Calculated properties

## Ba3ZrTi2O9 in Cmm2
rigid-ion Morse (force field) results
remark: doubtful
mean atomic volume: 13 Å³ per atom

## Ir2NiCuAl4 in Cmmm, #65, -1.2% [010] uniaxial strain
PBEsol results
mean atomic volume: 13 Å³ per atom

## ordered Al0.25In0.5Ga0.25As0.5Sb0.5 in Pmm2, #25
PBEsol results
mean atomic volume: 28 Å³ per atom

## SrHg2PAs in P4mm, #99
PET-OMAD-S (machine-learned potential) results
mean atomic volume: 27 Å³ per atom

## Zr10SiAsSb6 in P-31m, #162
SevenNet-0 (machine-learned potential) results
mean atomic volume: 21 Å³ per atom

## Al2InN3 in P-3m1
LDA results
mean atomic volume: 10 Å³ per atom

## InGa2As3 in P63mc, #186
PBE results
mean atomic volume: 26 Å³ per atom

## carbon in Fd-3m, #227
LAK results
mean atomic volume: 6 Å³ per atom
lab value: volume 5.67 Å³/atom (283 K, diffraction)